Simulation summary

1. normal spinel magnesium gallate: PBEsol theoretical Eg 3.12 eV
2. zinc-blende ZnSe in F-43m: HSE06 theoretical Eg 2.29 eV [measured: band gap 2.8 eV (bulk)]
3. PbSiAs₂ in R3m, 2D sheet, 1-layer-thick film: optB86b-vdW theoretical Eg 0.24 eV
4. Ge18SnSi in Cm: PBE theoretical Eg 0.00 eV
5. InAlSb₂ in R3m: SCAN theoretical Eg 0.32 eV
6. Cs₄BiNbBr₉Cl₃ in Cm: PBE theoretical Eg 0.50 eV
7. PdAg₂ in C2/m, (100) surface, slab thickness = 4.6 Å: PBEsol theoretical Eg 0.00 eV
8. CuSnO2 in P4mm, sheet, 1 layer: vdW-DF2 theoretical Eg 0.00 eV
9. ZrO2 in Pca21, (010) surface, 10.2 Å film: HSE06@PBE theoretical Eg 5.02 eV [measured: ZrO2 (phase not stated): band gap 5.8 eV (gate oxide)]
10. InGaAl₂N₄ in Pm: LAK theoretical Eg 2.39 eV
11. rock-salt lead selenide in Fm3̄m, (110) surface, slab thickness = 11.0 Å: HSE06 theoretical Eg 0.54 eV [measured: bulk PbSe (Fm-3m): band gap 0.26 eV (295 K, optical absorption edge)]
12. Ge₃Sn₂SiN₈ in Pm: PBEsol theoretical Eg 1.41 eV